compound & space group & system & observed & functional & remark & result \\
\hline
NbWV4 & F-43m & - & - & MACE-MPA-0 (machine-learned potential) & - & lowest zone-center optical phonon frequency (negative if imaginary) 134.5 cm^-1 \\
Rb2SrCd2S4 & C2/m & +2% biaxial strain in the (001) plane & - & DFT-LDA & - & calculated E$_{g}$ (direct) 1.400 eV \\
HgSe$_{2}$Zn & Cm, #8 & - & - & DFT (PBEsol) & without LO-TO splitting & highest optical phonon frequency at Γ 215 cm^-1 \\
AcCuTeO$_6$ & P312 & - & - & MACE-MPA-0 (machine-learned potential) & - & Hill shear modulus 39.94 GPa; Young's modulus (Voigt–Reuss–Hill average) 107.0 GPa; C$_{11}$ 187.0 GPa; C$_{12}$ 97.94 GPa; C$_{13}$ 72.87 GPa; C$_{33}$ 153.8 GPa \\
Au$_{2}$CuNb$_{3}$Zn$_{6}$ & Cmmm, #65 & uniaxial strain ∥ [010]: -2.4% & - & r2SCAN meta-GGA & - & maximum first-shell Cu–neighbour separation r$_{max}$ 2.764 Å; mean transverse normal strain 1.028 % \\
AuBaIn$_{3}$ & I4mm, #107 & ε$_{biax}$ = +2% in the (110) plane & - & optPBE-vdW & - & DOS near E$_{F}$ (about ±0.2 eV) 0.443 states/eV per atom; strain energy E$_{s}$ 4.784 meV per atom; half-trace of the in-plane stress tensor (compression negative) 1.345 GPa \\
O$_{3}$PbSr & R-3, #148 & - & O3PbSr (Pnma): formation enthalpy = -949.4 kJ/mol (powder, 298.15 K, isoperibol solution calorimetry in 6M HCl) & DFT-LDA & - & ΔH$_{f}$ -2.07 eV per atom \\
Al$_{2}$Se$_{5}$ & I4/m, #87 & uniaxial strain ∥ [100]: +1% & - & DFT (PBEsol) & without LO-TO splitting & highest optical phonon frequency at Γ 400 cm^-1 \\
InY$_{3}$ & P4/mmm, #123 & - & - & r2SCAN meta-GGA & - & product of resistivity and electron mean free path in the ab plane 18.43 10⁻¹⁶ Ω m² \\
KS$_{2}$Sc & P-3m1, #164 & - & - & DFT-LDA & - & CBM effective mass 0.71 m₀ \\
Ge$_{3}$Hf$_{3}$N$_{8}$ & R-3m, #166 & - & - & r2SCAN meta-GGA & - & static dielectric constant κ 24.0 \\
Al$_{2}$Ti$_{3}$Zn & P4/mmm, #123 & - & - & HSE06 hybrid DFT & - & lowest zone-center optical phonon frequency (negative if imaginary) 113.1 cm^-1 \\